Calculated properties

Compound & Symmetry & Case & Functional & Remark & Result & experiment \\
\hline
Ni2CuSn & P4/mmm & - & PET-OMat-S (machine-learned potential) & - & compression modulus 147 GPa & - \\
Au$_{3}$Co & I4/mmm & - & DFT-HSE06 & not the ground state; doubtful: it includes the strain energy of another functional's geometry & ΔH$_{f}$ 0.0 eV per atom & - \\
HfTe$_{6}$TiZr & Cm & +2% uniaxial deformation along [010], cell otherwise fixed & v2-sregTM & - & electronic density of states near the Fermi level (within about 0.2 eV) 0.317 states/eV per atom & - \\
carbon monoxide & Pnma & pressure: 0.5 GPa & SevenNet-0+D3(BJ) (machine-learned potential) & - & volume 22 Å^3/atom & - \\
HAlTeO5 & C2/c & - & DFT-PBEsol & doubtful & directional harmonic mean hole mass ⟨1/m$_{h}$*⟩⁻¹ 3.462 m0 & - \\
Al$_{3}$In$_{3}$S$_{4}$Se$_{2}$ & P1 & - & evGW0@r²SCAN & - & calculated minimum direct band gap 0.955 eV & - \\
C40H60N2O6 & P-1 & - & PET-OMAD-S+D3(BJ) (machine-learned potential) & doubtful: the cell isn't fully relaxed & volume 8 Å^3/atom & volume 8.25 Å³/atom (120 K, diffraction) \\
Ni$_{7}$Pt & P$\bar{6}$m2 & ε_[11$\bar{2}$0] = +1%, uniaxial & SevenNet-0 (machine-learned potential) & - & volume 12 Å^3/atom & - \\
PdNiCuIn & Pmmm & - & DFT (LDA) & - & min. optical phonon freq. at Γ (imag. as negative) 111.5 cm⁻¹ & - \\
ordered Li$_{0.5}$Na$_{0.5}$AlSe$_{2}$ & Fmm2 & - & PET-OMAD-S (machine-learned potential) & - & volume 25 Å^3/atom & - \\
MnCo4In3 & R-3m & - & DFT-PBEsol & - & magnetization M 0.7 μB/atom & - \\
Ni3Sn & I4/mmm & - & DFT-PBEsol & - & electronic density of states near the Fermi level (within about 0.2 eV) 0.641 states/eV per atom; avg. Fermi velocity v$_{F}$ 3.951 10⁵ m/s; Hill shear modulus 69.91 GPa; Hill-averaged Young's modulus 186.8 GPa; stiffness matrix element C11 262.1 GPa; stiffness matrix element C12 139.6 GPa & - \\